Computed values

[PBE] wurtzite SiGe (space group P6₃mc): computed min. direct gap = 0.366 eV
[PBE] ε-iron monosilicide: computed min. direct gap = 0.182 eV; vs expt.: smallest direct gap = 0.07 eV (cubic FeSi (B20), single crystal, 7 K, spectroscopic ellipsometry)
[HSEsol] Ag₅PS₄ (space group Cmc2₁): computed min. direct gap = 1.696 eV
[PBE+D3(BJ)] lithium hydroxide (space group P4/nmm), uniaxial [100] strain of -0.75%: computed min. direct gap = 4.381 eV
[PBEsol] RbKHgO₂ (space group I4mm): computed min. direct gap = 2.022 eV
[LDA] In2ScAl2N5 (space group R3m): computed min. direct gap = 1.266 eV
[GW (G₀W₀@LDA)] rutile GeO2 (space group P42/mnm), +1.5% uniaxial strain along [110]: computed min. direct gap = 3.043 eV; vs expt.: unstrained GeO2 (rutile, P42/mnm): band gap = 4.68 eV (10 K, optical absorption)
[HSE06@PBE] MgCd₂S₂Se (space group P3m1): computed min. direct gap = 1.988 eV